{"formula": "Pt2CuGa", "sg": "Fm-3m", "xc": "DFT (LDA)", "atomic volume [Å³ per atom]": 13.5}
{"formula": "SSe2", "sg": "P41212, no. 92", "xc": "DFT-HSE06", "atomic volume [Å³ per atom]": 26.9}
{"formula": "TeSe2", "sg": "C2", "xc": "HSE06+D3(BJ)", "atomic volume [Å³ per atom]": 26.7}
{"formula": "scandium zirconium tin carbide (ScZrSnC)", "sg": "P-6m2, no. 187", "xc": "BEEF-vdW", "atomic volume [Å³ per atom]": 18.3}
{"formula": "Sn4Se3Te", "sg": "R-3m", "case": "+1.5% biaxial strain in the (0001) plane", "xc": "PET-OMat-S (machine-learned potential)", "atomic volume [Å³ per atom]": 29.3}
{"formula": "calcium zinc oxide (Ca3ZnO)", "sg": "Pm-3m, no. 221", "xc": "DFT-PBEsol", "atomic volume [Å³ per atom]": 21.6}
{"formula": "Lu-Hf-Pd compound LuHfPd2", "sg": "Pm, no. 6", "xc": "MACE-MPA-0 (machine-learned potential)", "atomic volume [Å³ per atom]": 20.0}
{"formula": "indium sulfide (InS)", "sg": "R-3m, no. 166", "lab value": "InS (Pnnm): volume = 23.29 Å³/atom (diffraction)", "xc": "rVV10", "atomic volume [Å³ per atom]": 27.5}
{"formula": "AgCu2SbS4", "sg": "I-42m", "xc": "DFT (LDA)", "atomic volume [Å³ per atom]": 19.9}
{"formula": "ordered GaP0.4As0.4Sb0.2", "sg": "Imm2, no. 44", "xc": "DFT-PBEsol", "atomic volume [Å³ per atom]": 22.7}
{"formula": "Hf4SnC2Se", "sg": "P-6m2", "xc": "optB86b-vdW", "atomic volume [Å³ per atom]": 16.5}
{"formula": "Hf-Nb-Al compound HfNb2Al", "sg": "P4/mmm, no. 123", "xc": "PET-OMAD-S (machine-learned potential)", "atomic volume [Å³ per atom]": 18.1}
{"formula": "copper silicide (Cu7Si)", "sg": "Fm-3m, no. 225", "case": "+0.5% uniaxial strain along [110]", "xc": "GFN1-xTB (tight binding)", "atomic volume [Å³ per atom]": 13.9}
{"formula": "ordered ZnS0.25Se0.75", "sg": "P-43m, no. 215", "case": "at 4 GPa", "xc": "DFT-PBEsol", "atomic volume [Å³ per atom]": 20.5}
{"formula": "SrAg2PbCl6", "sg": "R-3", "case": "at 1.5 GPa", "xc": "DFT-PBEsol", "atomic volume [Å³ per atom]": 26.6}
{"formula": "ordered In0.5Ga0.5P0.25As0.75", "sg": "P3m1, no. 156", "xc": "PBEsol+D3(BJ)", "atomic volume [Å³ per atom]": 24.1}
{"formula": "InAl2BP4", "sg": "R3m", "case": "at 8 GPa", "xc": "PBEsol+D3", "atomic volume [Å³ per atom]": 17.9}
{"formula": "ordered W0.5Mo0.5Pt", "sg": "P4/mmm, no. 123", "xc": "DFT-r2SCAN", "atomic volume [Å³ per atom]": 15.3}
{"formula": "Cs3PS3", "sg": "R3m", "xc": "BLYP", "remark": "doubtful: it relaxed to a cell whose proportions differ from the given one's by over 8%", "atomic volume [Å³ per atom]": 40.3}
{"formula": "Ag2CdGeTe4", "sg": "I-4, no. 82", "xc": "PET-MAD-S 1.6 (machine-learned potential)", "atomic volume [Å³ per atom]": 32.3}
{"formula": "LaYSbN2", "sg": "I4mm, no. 107", "xc": "DFT-PBEsol", "atomic volume [Å³ per atom]": 20.4}
{"formula": "Pd-Rh-Co compound Pd3RhCo6", "sg": "Amm2, no. 38", "xc": "DFT-PBEsol", "atomic volume [Å³ per atom]": 12.1}
{"formula": "GaAl6BN8", "sg": "P-4m2, no. 115", "case": "+1% biaxial strain in the (001) plane", "xc": "DFT-PBEsol", "atomic volume [Å³ per atom]": 10.0}
{"formula": "PdSnTe2", "sg": "R-3m", "xc": "DFT-HSE06", "atomic volume [Å³ per atom]": 25.1}